Simulation summary

* ordered Hf₀.₅Zr₀.₅O₂ (No. 7), same cell size and shape as HfTiO₄: PBE (remark: doubtful) harmonic mean of the directional hole effective masses 1.292 mₑ
* LuAlLa₂O₆ (No. 6): SevenNet-0 (machine-learned potential) lowest zone-center optical phonon frequency (negative if imaginary) 64.13 cm⁻¹
* ordered Ge₀.₇₅Si₀.₂₅O₂ (No. 12), uniaxial [001] strain of +2%: rigid-ion Morse (force field) volume 9 Å³/atom
* ZnSe (No. 129), +3% (001) biaxial strain, out-of-plane dimension fixed: PET-MAD-S 1.6+D3(BJ) (machine-learned potential) lowest zone-center optical phonon frequency (negative if imaginary) 83.54 cm⁻¹
* Ni₅PdFeMn (No. 123), under biaxial strain of -0.75% in the (001) plane: PET-OMat-S (machine-learned potential) volume 12 Å³/atom
* LaYAl2O6 (R32), -1.2% uniaxial strain along [0001]: PBEsol mean lateral strain ε_lat 0.235 %
* SnO2 (P3121): PBEsol volume 16 Å³/atom [observed: SnO2 (P42/mnm): volume 11.91 Å³/atom (diffraction)]
* PbSiCSn (R3m), at 3 GPa: rev-vdW-DF2 electronic DOS in a window of about ±0.2 eV centered on the Fermi energy 0.305 states/eV per atom
* Ge₂Sc₂Te₅ (No. 164), under biaxial strain of -1.2% in the (0001) plane: rVV10 energy difference ΔE with respect to the unstrained lattice 2.196 meV/atom, avg. in-plane stress (+ = tension) -0.998 GPa
* PbHfSi₄N₈ (No. 6): PBEsol formation enthalpy -0.7 eV atom⁻¹
* NbTiLaCsO₆ (No. 216): r2SCAN calculated Eg 0.0 eV
* PbReS2Se2 (P3m1), at 6 GPa: PBEsol electronic DOS in a window of about ±0.2 eV centered on the Fermi energy 0.873 states/eV per atom
* ScLaO₃ (No. 156), pressurized to 4.5 GPa: GW (G₀W₀@PBE) calculated smallest valence-to-conduction band gap at the same k-point 5.693 eV [observed: ScLaO3 (Pnma) at ambient pressure: band gap 6.0 eV (onset of optical conductivity)]
* CsCl-type AuCs: HSE06 calculated smallest valence-to-conduction band gap at the same k-point 2.036 eV
* ordered Cd₀.₅Zn₀.₅Se (No. 160): LDA volume 24 Å³/atom
* HfSi₅C₆ (No. 146): PBE electron effective mass m* 0.46 mₑ
* ordered Mo₀.₂₅W₀.₇₅ (No. 225), under biaxial strain of +2% in the (001) plane: PBEsol volume 16 Å³/atom
* InBNP (No. 156), pressurized to 12 GPa: PET-OMat-S (machine-learned potential) (remark: without LO-TO splitting) highest optical phonon frequency at Γ 995 cm⁻¹
* CoNb₄P (No. 124): PBE volume 16 Å³/atom [observed: volume 15.58 Å³/atom (diffraction)]
* ordered Hf₀.₄Zr₀.₆N (No. 139): PBEsol mass per unit volume 10.01 g cm⁻³, mean nearest-neighbor separation 2.250 Å, lattice parameter a 3.203 Å, lattice constant c 22.66 Å, avg. NN distance at the Zr site (6 neighbors) 2.271 Å
* W3MoSe8 (P-6m2), +1% biaxial strain in the (0001) plane: HSE06@PBE calculated smallest valence-to-conduction band gap at the same k-point 1.820 eV
* fluorite-type CoSi₂ (No. 225), +1.5% (001) biaxial strain, out-of-plane dimension fixed: GFN1-xTB (tight binding) energy difference ΔE with respect to the unstrained lattice 6.951 meV/atom, avg. in-plane stress (+ = tension) 4.996 GPa
* InSc₂YN₄ (No. 160), under biaxial strain of -3.6% in the (0001) plane: MACE-MPA-0+D3(BJ) (machine-learned potential) energy difference ΔE with respect to the unstrained lattice 45.76 meV/atom, avg. in-plane stress (+ = tension) -17.46 GPa
* hexagonal BiNa₃ (No. 194): PET-MAD-S 1.6 (machine-learned potential) volume 29 Å³/atom